PTaC2 (11-20) surface in R3m, No. 160, 6.1 Å slab
functional: PBEsol
remark: doubtful: the gap is so narrow that the bands may be crossed or inverted
calculated band gap: 0.11 eV

PtAs2 in Pa-3, No. 205, Ir substituting for Pt (IrPt), 1 in every 8 substituted
functional: MACE-MPA-0+D3(BJ) (machine-learned potential)
ΔE_sub: 0.52 eV

wurtzite CdS (11-20) surface in P63mc, No. 186, 8.2 Å slab
functional: PBE
ionization potential (IP): 6.11 eV
observed: CdS (P63mc): ionisation energy 7.21 eV

rock-salt InN in Fm-3m
functional: revPBE
remark: doubtful: it includes the strain energy of another functional's geometry
formation enthalpy: 0.45 eV/atom
observed: InN (P63mc): formation enthalpy -0.104 eV/atom (298 K)

ordered Ga0.5Al0.5Bi (11-20) surface in P3m1, No. 156, 4.5 Å slab
functional: PBE+D3
remark: doubtful: it includes the strain energy of another functional's geometry
surface energy σ: 0.43 J/m²

CsCl-type AuCs
functional: PET-OMAD-S (machine-learned potential)
volume: 36.0 Å³ per atom
observed: volume 38.60 Å³/atom (293 K, diffraction)

rutile SnO2 (001) surface, 4.8 Å slab
functional: LDA
electron affinity (EA): 6.03 eV
observed: SnO2 (P42/mnm): electron affinity 4.8 eV

NaCl-type NaI (110) surface, 11.3 Å slab
functional: PET-OMat-S (machine-learned potential)
surface energy σ: 0.18 J/m²

C54 TiSi2 in Fddd
functional: PBE
formation enthalpy: -0.56 eV/atom
observed: formation enthalpy -42.9 kcal/mol, or -0.62 eV/atom (orthorhombic)

ReVMo2S8 in Pmm2, No. 25, neutral Mo-on-S antisite defect (Mo_{S}) (next to 2 Mo and 1 Re), supercell size: 24 atoms
functional: SCAN
density of states N(E) averaged over approximately E_F ± 0.4 eV: 0.272 states/eV per atom

HfSiO4 in I41/amd, No. 141
functional: PBE
formation enthalpy: -3.14 eV/atom
observed: formation enthalpy -2050.6 kJ/mol (hafnon (zircon structure), 298 K, drop solution calorimetry)

WMoTeS3, sheet
functional: HSEsol
calculated band gap: 2.08 eV